Compound & Space group & Theory & Static dielectric constant κ & experimental value \\
\hline
Rb$_{2}$BiSbTe$_{4}$ & R$\bar{3}$m & r²SCAN+rVV10 & 40.4 & - \\
Tm$_{3}$ScTe$_{6}$ & C2/m & DFT-r2SCAN & 21.9 & - \\
SrIF & Pnma & DFT-r2SCAN & 7.9 & - \\
RbCdBr$_{3}$ & Pnma & r²SCAN+rVV10 & 7.3 & - \\
MgGeO$_{3}$ & Pna2$_{1}$ & DFT-r2SCAN & 33.2 & MgGeO3 (Pbca): static permittivity 6.8 (polycrystal, microwave dielectric measurement) \\
BaMg2F6 & P4/mmm & DFT-r2SCAN & 6.3 & - \\
TlErP$_{2}$Se$_{6}$ & P2$_{1}$ & r²SCAN+rVV10 & 12.5 & - \\
Na$_{2}$PdS$_{2}$ & Immm & r²SCAN+rVV10 & 12.2 & - \\
ScAlO3 & R-3 & DFT-r2SCAN & 14.9 & - \\
CsLuS$_{2}$ & P$\bar{3}$m1 & DFT-r2SCAN & 12.1 & - \\
Rb$_{2}$Ti$_{2}$O$_{5}$ & C2/m & DFT-r2SCAN & 11.1 & - \\
PtHf$_{2}$N$_{2}$Br$_{4}$ & C2/m & r²SCAN+D4 & 10.6 & - \\
LiCdSb & F-43m & DFT-r2SCAN & 19.8 & - \\
LiF2 & C2/m & r²SCAN+rVV10 & 6.7 & - \\
BiThO$_{2}$(IO$_{4}$) & Pc & r²SCAN+D4 & 41.8 & - \\
Pb2SnBr6 & C2/m & r²SCAN+rVV10 & 40.4 & - \\
Nd$_{3}$AgSiS$_{7}$ & P6$_{3}$ & r²SCAN+rVV10 & 14.3 & - \\
NaSnCl3 & Pnma & r²SCAN+rVV10 & 12.8 & - \\
Ta2B2O7(C2O4) & Cm & r²SCAN+rVV10 & 8.5 & - \\
KLiP2O6 & P21/c & r²SCAN+rVV10 & 5.8 & - \\
Ge1 K2 S4 Zn1 & I$\bar{4}$ & DFT-r2SCAN & 9.5 & - \\
Rb3TbF6 & R3 & DFT-r2SCAN & 6.8 & - \\
Na$_{3}$AlF$_{6}$ & R3 & DFT-r2SCAN & 5.7 & Na3AlF6 (cryolite, P21/c): static permittivity 8.13 \\
CaTa2O6 & Pnma & DFT-r2SCAN & 39.8 & CaTa2O6 (phase not stated): static permittivity 21.2 (microwave dielectric ceramic) \\